Q: What does PBEsol give for tetragonal Mo₅B₂P (space group No. 140)?
A: The second-order elastic constant C33 is 384.5 GPa, the second-order elastic constant C44 is 148.9 GPa, the Poisson's ratio (Hill) is 0.308, the longitudinal sound velocity v_l (polycrystalline) is 7.225 km s⁻¹, the shear sound speed (polycrystalline) is 3.806 km s⁻¹ and the Debye temperature Θ_D from the average sound velocity is 550.8 K.
In experiments on it, the Debye temperature is 501 K (tetragonal Cr5B3 type, ceramic, calorimetric, heat capacity).

Q: What does HISS give for Nb5AlSn2 (space group C2/c) (remark: doubtful: the cells may differ in a second way, such as a distortion that only some of them made, so their differences needn't come from the stated change)?
A: The average DOS within approximately ±0.4 eV of the Fermi level is 0.415 states/eV per atom.

Task: estimate the r²SCAN result for tetragonal U₄Ir₄TlIn (space group No. 83) (remark: doubtful).
Answer: formation energy from the elements -0.56 eV/atom

Task: estimate the HSE12s+SOC result for monoclinic Y₃Ag₂Si₄(010) surface (space group No. 12) (6.3 Å thick) (remark: doubtful: it includes the strain energy of another functional's geometry).
Answer: surface energy σ 1.27 J/m^2

Task: estimate the r2SCAN+rVV10 result for W substituting for Mo (next to 4 S and 2 Se) in Mo3VS4Se4 (space group Imm2) (1 in 6).
Answer: average DOS within approximately ±0.4 eV of the Fermi level 0.285 states/eV per atom

Q: What does HISS give for monoclinic FeSbSe(010) surface (space group No. 14) (6.0 Å thick)?
A: The ionization energy is 5.08 eV.

Task: estimate the HSE06 result for tetragonal TaWGe₂Si₂(110) surface (space group No. 123) (4.6 Å thick).
Answer: average DOS within approximately ±0.2 eV of the Fermi level 0.447 states/eV per atom

Q: What does r²SCAN give for orthorhombic HfSnGe₂O₈(100) surface (space group No. 44) (9.8 Å thick)?
A: The CBM depth below vacuum is 5.79 eV.

Task: estimate the r2SCAN+SOC result for CaF2-type PtAl₂(311) surface (3.6 Å thick).
Answer: work function φ 4.32 eV

Task: estimate the MVS result for tetragonal Hf₄Pd(110) surface (space group No. 139) (4.5 Å thick).
Answer: work function φ 3.91 eV

Q: What does HSE06+D3 give for monoclinic BiAs₂SbSe₂Te₄ (space group No. 6)?
A: The calculated bandgap energy is 0.57 eV.

Q: What does r²SCAN give for hexagonal BaCa₃Pd(101̄0) surface (space group No. 194) (7.0 Å thick) (remark: doubtful)?
A: The average DOS within approximately ±0.2 eV of the Fermi level is 0.793 states/eV per atom.

Q: What does PBEsol give for orthorhombic LaIrAl₂(001) surface (space group No. 63) (7.3 Å thick)?
A: The average DOS within approximately ±0.2 eV of the Fermi level is 0.695 states/eV per atom.

Q: What does r²SCAN give for rhombohedral In₆ReO₁₂ (space group No. 148)?
A: The a is 9.528 Å and the cell length c is 8.928 Å.
As measured, it has a = 9.492, c = 8.933 Å (single crystal, single-crystal X-ray diffraction).

Task: estimate the PBEsol result for monoclinic MoSi₂O₆(001) surface (space group No. 15) (7.3 Å thick).
Answer: surface energy σ 2.00 J/m^2

Task: estimate the HSE06 result for monoclinic ScPtAg (space group No. 11).
Answer: average DOS within approximately ±0.4 eV of the Fermi level 0.412 states/eV per atom

Task: estimate the optB88-vdW result for a Zr-for-Al substitution (6-fold site) in delta-Pd₂Al₃ (space group No. 164) (dopant: Zr, 5.56%).
Answer: average DOS within approximately ±0.4 eV of the Fermi level 0.290 states/eV per atom

Task: estimate the AK13 result for monoclinic CoSbP (space group No. 14) (remark: doubtful: the gap is so narrow that the bands may be inverted).
Answer: average electron effective mass 0.92 m_0

Q: What does LDA give for monoclinic Si(001) surface (space group No. 12) (d_slab = 12.5 Å, hydrogen termination) (remark: doubtful: it includes the strain energy of another functional's geometry)?
A: The surface formation energy with respect to the bulk and H₂ molecules is 0.092 J/m^2.

Q: What does LDA give for tetragonal LaRhSiN(100) surface (space group No. 129) (7.9 Å thick) (remark: doubtful: it includes the strain energy of another functional's geometry)?
A: The surface energy σ is 1.71 J/m^2.

Task: estimate the HSE06 result for the (11-20) surface of PdAg5Sn2 (space group P3m1) (6.1 Å film).
Answer: work function φ 4.18 eV

Task: estimate the r²SCAN result for the (101) surface of Ti5Se4 (space group I4/m) (6.5 Å film).
Answer: surface energy σ 1.38 J/m^2

Q: What does r2SCAN+rVV10 give for Be substituting for Co in delafossite PdCoO2 (space group R-3m) (1 in 7)?
A: The substitutional energy is -1.99 eV.

Task: estimate the HSE06 result for tetragonal MgScHfFe(110) surface (space group No. 99) (8.6 Å thick) (remark: doubtful: it includes the strain energy of another functional's geometry).
Answer: surface energy σ 1.46 J/m^2